We ran r2SCAN meta-GGA on Ta2Cr2C3 (space group C2/m) (remark: without LO-TO splitting) and found that its top optical phonon is 764 cm⁻¹.
When Zr2Si2TeSe (space group P4mm) is calculated with HSE06 hybrid DFT (remark: without LO-TO splitting), the top optical phonon is 349 cm⁻¹.
When Al3Ga2InSb6 (space group P3m1) (at 3 GPa) is calculated with DFT (PBEsol) (remark: without LO-TO splitting), the top optical phonon is 341 cm⁻¹.
We ran r2SCAN meta-GGA on Fr5HCl4 (space group I4/m) (remark: without LO-TO splitting) and found that its top optical phonon is 440 cm⁻¹.
We ran HSE06 hybrid DFT on VCs2I3F (space group Immm) (remark: without LO-TO splitting) and found that its top optical phonon is 235 cm⁻¹.
We ran HSE06 hybrid DFT on SnGe4C (space group P3m1) (remark: without LO-TO splitting) and found that its top optical phonon is 635 cm⁻¹.
We ran HSE06 hybrid DFT on GaZnHfMg (space group Pmmm) (remark: without LO-TO splitting) and found that its top optical phonon is 296 cm⁻¹.
We ran r2SCAN meta-GGA on RuMnP4 (space group P2/m) (remark: doubtful; without LO-TO splitting) and found that its top optical phonon is 477 cm⁻¹.
When Al2GaP2As (space group P3m1) (+1% uniaxial strain along [11-20]) is calculated with r2SCAN meta-GGA (remark: without LO-TO splitting), the top optical phonon is 440 cm⁻¹.
When Mg4S2SeTe (space group R3m) is calculated with r2SCAN meta-GGA (remark: without LO-TO splitting), the top optical phonon is 381 cm⁻¹.
We ran DFT (PBEsol) on ZnMg (space group R-3m) (remark: without LO-TO splitting) and found that its top optical phonon is 251 cm⁻¹.
We ran HSE06 hybrid DFT on AlZr2Hf (space group P4/mmm) (remark: without LO-TO splitting) and found that its top optical phonon is 241 cm⁻¹.
We ran HISS on Al3Pd2Y (space group P6/mmm) (remark: without LO-TO splitting) and found that its top optical phonon is 446 cm⁻¹.
We ran HSE06 hybrid DFT on B19 PtMo (-1.6% biaxial strain in the (010) plane) (remark: without LO-TO splitting) and found that its top optical phonon is 245 cm⁻¹.
We ran DFT (PBEsol) on ZnPt3V2 (space group P4/mmm) (remark: without LO-TO splitting) and found that its top optical phonon is 310 cm⁻¹.
When α-VSr2O4 (+2% biaxial strain in the (001) plane) is calculated with DFT (PBEsol) (remark: without LO-TO splitting), the top optical phonon is 542 cm⁻¹. When unstrained VSr2O4 (I4/mmm) is measured, the highest zone-centre phonon is 605 cm⁻¹ (polycrystal, 280 K, Lorentz fit to infrared reflectivity).
We ran HSE06+D3 on F (space group Fmmm) (at 2 GPa) (remark: without LO-TO splitting) and found that its top optical phonon is 1104 cm⁻¹.
We ran PET-OMAD-S+D3(BJ) (machine-learned potential) on NiAs-type BaO (space group P63/mmc) (remark: without LO-TO splitting) and found that its top optical phonon is 429 cm⁻¹. In experiments on BaO (Fm-3m), the highest zone-centre phonon is 146 cm⁻¹ (infrared TO mode).
When Ca4Se2BrCl3 (space group Cm) is calculated with DFT (PBEsol) (remark: without LO-TO splitting), the top optical phonon is 267 cm⁻¹.
When B2Cl3I3 (space group Pm) (at 1.5 GPa) is calculated with rVV10 (remark: without LO-TO splitting), the top optical phonon is 870 cm⁻¹.
We ran vdW-DF3-opt1 on BSi2P (space group I-42d) (remark: without LO-TO splitting) and found that its top optical phonon is 755 cm⁻¹.
We ran DFT (PBEsol) on Mg2Ir2P (space group P4/mbm) (remark: without LO-TO splitting) and found that its top optical phonon is 422 cm⁻¹.
When Ga6RhSr (space group P4/mmm) is calculated with PET-MAD-S 1.6 (machine-learned potential) (remark: without LO-TO splitting), the top optical phonon is 239 cm⁻¹.
We ran Stillinger-Weber (force field) on CdHgSTe (space group Cm) (remark: without LO-TO splitting) and found that its top optical phonon is 344 cm⁻¹.
When Cd2Mg2SeTe3 (space group Amm2) is calculated with PET-MAD-S 1.6 (machine-learned potential) (remark: without LO-TO splitting), the top optical phonon is 278 cm⁻¹.
We ran Tersoff (force field) on zinc-blende SiGe (space group F-43m) (+1.2% biaxial strain in the (110) plane) (remark: without LO-TO splitting) and found that its top optical phonon is 442 cm⁻¹. As measured, Si0.5Ge0.5 (diamond-type random alloy, Fd-3m) has a highest zone-centre phonon of 490 cm⁻¹ (film, 300 K, Raman scattering).
We ran r2SCAN meta-GGA on PdPtAgAl (space group I4/mmm) (on the lattice of PdPtAgGa) (remark: without LO-TO splitting) and found that its top optical phonon is 340 cm⁻¹.
When GaPt2Ti2Sb (space group I-42d) is calculated with r2SCAN meta-GGA (remark: without LO-TO splitting), the top optical phonon is 286 cm⁻¹.
We ran GFN1-xTB (tight binding) on In4PAs3 (space group I-42m) (remark: without LO-TO splitting) and found that its top optical phonon is 324 cm⁻¹.
We ran r2SCAN meta-GGA on Cd3SSeTe (space group Imm2) (remark: without LO-TO splitting) and found that its top optical phonon is 243 cm⁻¹.
When Sb2S3 (space group R-3m) is calculated with rVV10 (remark: without LO-TO splitting), the top optical phonon is 272 cm⁻¹.
When In2O3 (space group C2/m) is calculated with r2SCAN meta-GGA (remark: without LO-TO splitting), the top optical phonon is 647 cm⁻¹. Experiment gives In2O3 (cubic bixbyite, Ia-3) a highest zone-centre phonon of 636.2 cm⁻¹ (single crystal, 10 K, Raman spectroscopy).